DFT results

| Formula | Space group | Case | Functional | Volume [A^3/atom] | lab value |
|---|---|---|---|---|---|
| 3R-TaSe2 | - | under an applied pressure of 4 GPa | rVV10 | 21.3 | TaSe2 (P63/mmc) at ambient pressure: volume 21.67 Å³/atom (diffraction) |
| CaHfN2 | No. 129 | - | r2SCAN | 15.7 | - |
| Ti2W4CN5 | No. 156 | - | r2SCAN | 10.1 | - |
| La4Pb3SiO4 | No. 107 | - | HSE12s+SOC | 23.2 | - |
| In2GaAlAs4 | No. 6 | - | MACE-MPA-0 (machine-learned potential) | 26.6 | - |
| LaTaO4 | I41/a | at 1.5 GPa | vdW-DF3-opt1 | 13.8 | LaTaO4 (Cmc21) at ambient pressure: volume 13.63 Å³/atom (diffraction) |
| Pb3ZnSe2Te2 | No. 160 | - | PET-MAD-S 1.6 (machine-learned potential) | 30.5 | - |
| Zr3Pb | No. 194 | - | r2SCAN+rVV10 | 22.6 | - |
| SnSiGe2 | P3m1 | +2% biaxial strain in the (0001) plane | PBEsol | 25.5 | - |
| GaSe | No. 194 | relaxed from the NiAs structure type | r2SCAN+D3(BJ) | 20.4 | GaSe (P-6m2): volume 24.14 Å³/atom (diffraction) |
| ordered Zr0.5Ti0.5Zn2 | No. 216 | (001) plane strained biaxially by +0.75% | r2SCAN | 15.9 | - |
| Ga4Se2TeS3 | P1 | - | BEEF-vdW | 25.9 | - |
| ordered Zr2As0.25P0.75 | No. 107 | - | MACE-MPA-0 (machine-learned potential) | 18.3 | - |
| delafossite LaCuO2 | No. 166 | (0001) plane strained biaxially by +1.2% | r2SCAN+D3(BJ)-ATM+SOC | 18.2 | unstrained LaCuO2 (R-3m): volume 18.10 Å³/atom (diffraction) |
| Sr2CaSnO | No. 123 | - | SCAN | 25.6 | - |
| PtAl4Ge | No. 123 | - | optB88-vdW | 18.4 | - |